Simulation summary

According to r²SCAN, cubic Ga₄Al₁₂As₁₅Te (#217) has a shear modulus of 32 GPa and a Young's modulus of 84 GPa.
According to r²SCAN, a monoclinic Ba₂Zr₅N₈(112) slab (#8) has a surface energy of 0.87 J/m².
At the r²SCAN level, a neutral O monovacancy (V_O) in orthorhombic BeScAlO₄ (#62) (at the O-rich extreme) shows a formation energy of 7.32 eV.
According to HSE, triclinic Li₁₂Mo₆O₂₃Se (#1) has a net magnetic moment of 0.00 μB per atom.
According to r²SCAN, Sc3NiSi3 (C2/m) has a net magnetic moment of 0.00 μB per atom.
At the r²SCAN level, triclinic K₃Na₃LiAl₃Ge₂O₁₂ (#1) shows a net magnetic moment of 0.00 μB per atom.
At the r²SCAN level, tetragonal TiCuBi (#129) (remark: the magnetic order is undecided) shows a net magnetic moment of 0.00 μB per atom.
At the B3LYP level, triclinic PrCu₁₆Zn₇AlGe₇S₃₂ (#1) (remark: 4f levels left out) shows a calculated band gap of 1.67 eV.
According to r2SCAN+rVV10, the (110) surface of Si2(CN2)N2 (Aea2) (remark: perhaps lowered by a distortion) has a surface energy of 1.57 J/m².
According to HSE, GaAlO3 (R3c) has a calculated least direct gap of 5.97 eV. When GaAlO3 (alloy, R-3c) is measured, the band gap is 6.45 eV (film, XPS energy-loss onset).
According to r²SCAN, HfZr2CTe (Pnma) has a shear modulus of 74 GPa and a Young's modulus of 191 GPa.
At the HSE06+D3 level, tetragonal GaClF₂ (#90) shows a calculated band gap of 3.80 eV.